ordered ScGa0.5Al0.5O3 [P-6m2]
functional: PBEsol
lowest optical phonon at the zone centre (negative if imaginary): 125.4 cm⁻¹

As4NaScZn4 [P2/m]
functional: LDA
formation energy: -0.4 eV per atom

ordered Hf0.25Ti0.75Si2 [C222], +2% (001) biaxial strain
functional: LDA
lattice constant a: 8.400 Å
lattice constant b: 8.714 Å
lattice constant c: 4.760 Å
density: 5.211 g/cm³
mean distance to the nearest neighbour: 2.553 Å
shortest distance from Si to its first shell of neighbours: 2.523 Å

C2Se2Zn [Pc], under an applied pressure of 4 GPa
functional: PBEsol
lattice constant a: 4.993 Å
lattice constant b: 4.372 Å
lattice constant c: 6.749 Å
density: 5.775 g/cm³
mean distance to the nearest neighbour: 1.804 Å
shortest distance from Se to its first shell of neighbours: 1.907 Å

platinum monosilicide [P63mc]
functional: MS2
remark: doubtful: it includes the strain energy of another functional's geometry
energy relative to the Pnma structure: 432.7 meV/atom

AuGaSe2 [R3m]
functional: MACE-MPA-0 (machine-learned potential)
volume: 27 Å³ per atom

CuSe4V2 [Fd-3m]
functional: SevenNet-l3i5 (machine-learned potential)
volume: 20 Å³ per atom

AlGa2O6Sc [P1], +1.5% equibiaxial strain in (100), other strain components zero
functional: PBE0+D3(BJ)-ATM
calculated smallest direct gap: 5.596 eV

Ca2N2Zn [I4/mmm], +2.4% uniaxial deformation along [110], cell otherwise fixed
functional: PBE
remark: doubtful
mean electronic relative permittivity: 6.276
long-wavelength refractive index (mean over directions): 2.505

N6Nb2Ta2WZr [P-6]
functional: LDA
remark: doubtful: it includes the strain energy of another functional's geometry
formation energy: -1.4 eV per atom

Al5Mo [P6322], uniaxial strain ∥ [0001]: -2%
functional: r²SCAN
volume: 15 Å³ per atom
measured: unstrained Al5Mo (P6322): volume 15.43 Å³/atom (diffraction)

Ni2Pd [P-3m1]
functional: EAM (force field)
elastic constant C44: 47.11 GPa

rock-salt lanthanum monosulphide
functional: SevenNet-0 (machine-learned potential)
volume: 25 Å³ per atom
measured: volume 25.08 Å³/atom (diffraction)

ordered HfSn0.5Si0.5O4 [I-4m2], +1.5% (001) biaxial strain
functional: HSE06@PBE
calculated smallest direct gap: 5.068 eV

ordered Ta0.5Nb0.5As0.5P0.5 [Pmm2], +1.5% equibiaxial strain in (001), other strain components zero
functional: r²SCAN
calculated band gap: 0.0 eV

In4NAs3 [Pmm2], +2% biaxial strain in the (010) plane
functional: PBE
remark: doubtful: the average over energy may be far from the value at the Fermi level itself, and can even change the other way
density of states within about 0.2 eV of the Fermi level: 0.049 states/eV per atom

W6RhPt [P4/mmm]
functional: MACE-MPA-0 (machine-learned potential)
remark: without LO-TO splitting
highest zone-center phonon frequency: 119 cm⁻¹

B2C2Cd3Sn3 [P-6m2], -0.8% (0001) biaxial strain
functional: r²SCAN
remark: doubtful
density of states within about 0.2 eV of the Fermi level: 0.242 states/eV per atom

HfN3Ti2 [Immm], uniaxial strain ∥ [100]: +1.2%
functional: PBE
density of states within about 0.2 eV of the Fermi level: 0.420 states/eV per atom
energy relative to the unstrained cell: 1.773 meV/atom
uniaxial stress, positive in tension: 4.777 GPa

AsPd2SbSr [I4mm]
functional: PET-MAD-S 1.6 (machine-learned potential)
lowest optical phonon at the zone centre (negative if imaginary): -46.36 cm⁻¹

HfN3TiV [P3m1]
functional: PBE
remark: doubtful
volume: 10 Å³ per atom

ordered Hf0.75Ti0.25N [I4/mmm], +2.4% (001) biaxial strain
functional: LAK
density of states within about 0.2 eV of the Fermi level: 0.361 states/eV per atom

Co6O16SSr4 [Fmm2]
functional: r²SCAN
largest spin moment on one atom: 2.850 μB

C4Si3Ti [P3m1]
functional: vdW-DF2
remark: doubtful: it includes the strain energy of another functional's geometry
formation energy: -0.2 eV per atom